DFT results

With PBEsol+SOC, we obtain for the (110) surface of SmRh (space group Pm-3m) (4.8 Å film) an E<sub>surf</sub> of 0.9 J/m2.
Calculations on the neutral Sr vacancy (13-fold site) in Sr<sub>6</sub>AgIn (space group #12) (32-atom cell, from the pure elements) with r²SCAN yield an E<sub>form</sub> of 1.6 eV.
With HSE06+D3(BJ), we obtain for a Ga-for-Hg substitution (site 1 of 2) in Hg<sub>3</sub>ZrSe<sub>2</sub>Cl<sub>6</sub> (space group #14) (1 in 6) a calculated largest spacing between adjacent energy levels near the Fermi level of 1.678 eV, a calculated highest occupied to lowest unoccupied eigenvalue gap of 0.753 eV, a net spin magnetic moment per cell of 1 μ_B and a maximum site-projected spin moment of 0.266 μ_B.
Calculations on a neutral Ga vacancy in URuGa (space group P31m) (27-atom cell) with r²SCAN (remark: doubtful) yield a net spin magnetic moment per cell of 15.53 μ_B.
Experiment gives MgGeN2 (Pna21) a band gap of 4.28 eV (film, optical transmittance). With HSE06, we obtain for As substituting for N in MgGeN2 (space group I-42d) (1 in 20) a calculated largest spacing between adjacent energy levels near the Fermi level of 2.911 eV and a calculated highest occupied to lowest unoccupied eigenvalue gap of 2.911 eV.
With GGA-PBEsol, we obtain for a vanadium-for-Be substitution (next to 4 Te) in ordered BeHgS<sub>0.5</sub>Te<sub>1.5</sub> (space group #25) (1 in 8) a calculated highest occupied to lowest unoccupied eigenvalue gap of 0.000 eV.
With PET-OMAD-S (machine-learned potential), we obtain for a (11-20) slab of TiNbMo (space group #156) (4.5 Å film) an E<sub>surf</sub> of 2.3 J/m2.
Calculations on TaMoN<sub>2</sub> (space group #164) with PBEsol+DMFT yield a largest paramagnetic-state d-shell local moment at long times of 0.111 μ_B, a largest instantaneous d-electron local moment of 1.665 μ_B and a quasiparticle mass enhancement of 1.065.
With LDA, we obtain for the (11-20) surface of MgHgZn2S4 (space group R3m) (9.8 Å film) (remark: doubtful: it includes the strain energy of another functional's geometry) an E<sub>surf</sub> of 0.6 J/m2.
Calculations on the (11-20) surface of BaLaNO (space group R3m) (9.4 Å film) with MACE-MPA-0 (machine-learned potential) yield an E<sub>surf</sub> of 0.8 J/m2.
Calculations on La<sub>3</sub>AlO (space group #221) with r²SCAN yield a DOS within ~0.4 eV of E<sub>F</sub> of 0.650 states/eV per atom.
With GGA-PBEsol, we obtain for Sc3S4 (space group Cmmm) an E<sub>form</sub> of -2.0 eV atom⁻¹.
With MACE-MPA-0 (machine-learned potential), we obtain for Y3LuS3O4 (space group Amm2) a v<sub>t</sub> (polycrystal) of 2.916 km/s and a Debye temperature Θ<sub>D</sub> from the average sound velocity of 375.9 K.
With optB88-vdW, we obtain for a (1 0 0) slab of Rb<sub>5</sub>H<sub>3</sub>Cl<sub>2</sub> (space group #12) (18.7 Å film) an E<sub>vac</sub> − E<sub>VBM</sub> of 2.6 eV.
With r²SCAN, we obtain for a (0 1 0) slab of CaAg<sub>3</sub>Ga<sub>3</sub> (space group #11) (8.7 Å film) a WF of 3.9 eV.
With r²SCAN, we obtain for Zn substituting for Ga (next to 1 N) in Ga2Al6N7P (space group P3m1) (12.5% Zn) a cell parameter a of 3.180 Å, a c-axis lattice parameter of 21.00 Å, a mean dopant–nearest-neighbour distance of 1.928 Å and a change in average atomic volume of -0.531 %.
Calculations on a (1 0 1) slab of Y<sub>5</sub>AgIn<sub>4</sub> (space group #123) (10.5 Å film) with r²SCAN yield a WF of 3.7 eV.
Calculations on a (0 1 0) slab of Na<sub>2</sub>TlAs (space group #11) (6.8 Å film) with HSE06 yield an E<sub>surf</sub> of 0.3 J/m2.
With r²SCAN, we obtain for a (1 0 0) slab of Zr<sub>2</sub>PdZn<sub>2</sub> (space group #127) (10.0 Å film) an E<sub>surf</sub> of 1.7 J/m2.
With r²SCAN+D3(BJ)-ATM, we obtain for Ba substituting for La in LaScB2O6 (space group R-3) (1 in 4) a net spin magnetic moment per cell of 1 μ_B and a maximum site-projected spin moment of 0.067 μ_B.
With HISS+SOC, we obtain for the (010) surface of Ga3Al2PAs4 (space group Cm) (6.0 Å film) an E<sub>vac</sub> − E<sub>VBM</sub> of 5.9 eV.
With r²SCAN, we obtain for a (1 0 0) slab of K<sub>2</sub>NaNbSe<sub>4</sub> (space group #121) (4.0 Å film) an E<sub>surf</sub> of 0.2 J/m2.
With HSEsol, we obtain for Zr<sub>5</sub>Ru (space group #123) a DOS within ~0.4 eV of E<sub>F</sub> of 0.861 states/eV per atom.
With r²SCAN+rVV10, we obtain for the neutral Fe vacancy in La<sub>3</sub>Fe<sub>2</sub>Cu<sub>2</sub>Si<sub>4</sub> (space group #71) (33-atom cell) a DOS within ~0.4 eV of E<sub>F</sub> of 0.655 states/eV per atom.
Calculations on the (100) surface of TiPdNiAu (space group I-4m2) (5.8 Å film) with HSE06 yield a DOS within ~0.2 eV of E<sub>F</sub> of 0.580 states/eV per atom.
With HSE06, we obtain for Y5Cu4Ga (space group P4/mmm) a DOS within ~0.2 eV of E<sub>F</sub> of 0.495 states/eV per atom.
Calculations on a sheet of TiSnPtS6 (space group Cm) (1 layer) with r²SCAN+rVV10 yield an average nearest-neighbour interatomic distance of 2.418 Å, a thickness between the outermost atoms of 2.923 Å, a cell parameter a of 3.535 Å and a length of lattice vector b of 17.98 Å.
With HSE06, we obtain for a (11-20)-oriented slab of YCuP (about 8 Å thick (on the ordered crystal's own axes), with Co for the outermost Cu) (remark: doubtful) a WF of 3.7 eV.
With GGA-PBEsol, we obtain for SrAu<sub>2</sub>Ag<sub>2</sub> (space group #139) a volume per atom of 22 Å^3/atom.
Calculations on Cu4Hg2Sn2Te7I (space group Cm) (far pair) with GGA-PBEsol yield a defect–defect interaction energy (negative if attractive) of -0.082 eV.
Calculations on the (001) surface of Ta2W (space group I4/mmm) (19.5 Å film) with PET-OMat-S (machine-learned potential) yield an E<sub>surf</sub> of 2.7 J/m2.
Calculations on a (100)-oriented slab of Zr<sub>2</sub>Ge (about 8 Å thick) with GAM yield a WF of 3.4 eV.